## Ga₈O₅(BO₄)(BO₃)₃ [Cm]
Boltzmann equation in r2SCAN results
share of the lattice thermal conductivity that is tunnelling between modes at 300 K by the Boltzmann equation in r2SCAN: 7.95 %
ratio of the best direction's lattice thermal conductivity to the worst's at 300 K by the Boltzmann equation in r2SCAN: 1.82
lattice thermal conductivity in its worst direction at 300 K by the Boltzmann equation in r2SCAN: 3.98 W/(m K)
mean width of the phonons, as a share of their frequency, at 300 K by the Boltzmann equation in r2SCAN: 1.55 %
mean lattice thermal conductivity in r2SCAN at 300 K: 5.33 W/(m K)

## ZnAlCrO₄ [Imma]
r2SCAN+U results
calculated band gap: 3.52 eV

## Li₄Ni₃Ti₃O₇(TeO₆)(TeO₃) [Cm]
DFT (r2SCAN) results
density: 4.76 g/cm³
energy above competing phases: 44 meV/atom
cohesive energy: 5.10 eV/atom

## ZrNbTc [I4mm]
DFT (r2SCAN) results
formation energy: -0.30 eV/atom

## Rb₂KAlF₆ [Fm3̄m]
r2SCAN, without spin-orbit coupling, over all directions results
mean electron effective mass: 0.51 m_e

## YHS [P6̄m2], temperature: 300, mass of: H, mass: 19.0
Boltzmann equation in r2SCAN, with H's mass set to 19 results
mean lattice thermal conductivity at 300 K by the Boltzmann equation in r2SCAN, with one element's mass changed: 16.91 W/(m K)
lattice thermal conductivity in its best direction at 300 K by the Boltzmann equation in r2SCAN, with one element's mass changed: 18.82 W/(m K)
lattice thermal conductivity in its worst direction at 300 K by the Boltzmann equation in r2SCAN, with one element's mass changed: 13.09 W/(m K)
ratio of the best direction's lattice thermal conductivity to the worst's at 300 K by the Boltzmann equation in r2SCAN, with one element's mass changed: 1.44
mean lattice thermal conductivity with one isotope of each element at 300 K by the Boltzmann equation in r2SCAN, with one element's mass changed: 17.23 W/(m K)
mean width of the phonons, as a share of their frequency, at 300 K by the Boltzmann equation in r2SCAN, with one element's mass changed: 0.50 %

## LiAlTe2 [I-42d], temperature: 300, mass of: Li, mass: 107.9
Boltzmann equation in r2SCAN, with Li's mass set to 107.9 results
share of the lattice thermal conductivity that is tunnelling between modes at 300 K by the Boltzmann equation in r2SCAN, with one element's mass changed: 2.65 %
share of the heat-carrying phonons' scattering that is by four-phonon collisions at 300 K by the Boltzmann equation in r2SCAN, with one element's mass changed: 12.7 %
free path beyond which half of the heat is carried at 300 K by the Boltzmann equation in r2SCAN, with one element's mass changed: 110.8 nm
lattice thermal conductivity along a at 300 K by the Boltzmann equation in r2SCAN, with one element's mass changed: 2.66 W/(m K)
lattice thermal conductivity along b at 300 K by the Boltzmann equation in r2SCAN, with one element's mass changed: 2.66 W/(m K)
lattice thermal conductivity along c at 300 K by the Boltzmann equation in r2SCAN, with one element's mass changed: 3.04 W/(m K)

## Ho4MgS7 [Cm], (001) surface
r2SCAN+rVV10 results
surface energy: 0.93 J/m2

## edgarbaileyite (Hg₆Si₂O₇)
DFT (r2SCAN) results
volume: 17.1 Å³/atom
experiment: volume = 16.74 Å³/atom (diffraction)

## (0001)-oriented Ba₃Ga₂Al₃ surface [P6₃/mmc]
DFT (r2SCAN) results
work function: 2.33 eV

## LaMg4Zn2 [Cmmm]
DFT (r2SCAN) results
shear modulus: 18 GPa
Young's modulus: 48 GPa

## UCo₂Ge₂ [I4/mmm]
DFT (r2SCAN) results
formation energy: -0.41 eV/atom

## (611)-oriented Sc₄Te₃ surface [I4̄3d]
DFT (r2SCAN) results
surface energy: 0.76 J/m2

## cubic perovskite strontium metagermanate
PBE0 results
net magnetic moment: 0.00 μB/atom

## LaTiN₂ [R3̄m]
DFT (r2SCAN) results
shear modulus: 114 GPa
Young's modulus: 284 GPa

## SrPb₂O₃ [Pnma]
Boltzmann equation in r2SCAN+rVV10 results
share of the lattice thermal conductivity that is tunnelling between modes at 300 K by the Boltzmann equation in r2SCAN: 4.14 %
ratio of the best direction's lattice thermal conductivity to the worst's at 300 K by the Boltzmann equation in r2SCAN: 5.77
lattice thermal conductivity in its worst direction at 300 K by the Boltzmann equation in r2SCAN: 1.09 W/(m K)
mean width of the phonons, as a share of their frequency, at 300 K by the Boltzmann equation in r2SCAN: 3.01 %
mean lattice thermal conductivity in r2SCAN with dispersion forces at 300 K: 3.48 W/(m K)

## TaSbO₅ [C2/c]
BSE on r2SCAN results
linear dichroism of the O K edge: 2.31 Mb
depth of the O K edge's first peak under the conduction band by the Bethe-Salpeter equation: 0.2 eV

## Ca₃Al₂Si₂ [Immm]
DFT (r2SCAN) results
volume: 24.5 Å³/atom
experiment: volume = 23.85 Å³/atom (diffraction)

## ZrIn [P4/mmm]
linear response in r2SCAN results
electron-phonon coupling λ: 0.34

## double perovskite Ca₂ScTaO₆
DFT (r2SCAN) results
density: 5.48 g/cm³
energy above competing phases: -31 meV/atom
cohesive energy: 6.82 eV/atom

## Ni₂ZnSi₂ [P3̄m1]
DFT (r2SCAN) results
formation energy: -0.38 eV/atom

## X2-type Dy₂SiO₅
PBE0 results
electronic permittivity: 3.17
lowest optical vibration at Γ: 54 cm⁻¹
highest vibration at Γ, with the longitudinal shift: 1053 cm⁻¹

## MgHgSnSiP4 [I-4], (102) surface
DFT (r2SCAN) results
surface energy: 0.78 J/m2

## ordered CdSnAs₁.₅P₀.₅ [C2]
r2SCAN+rVV10 results
calculated band gap: 0.18 eV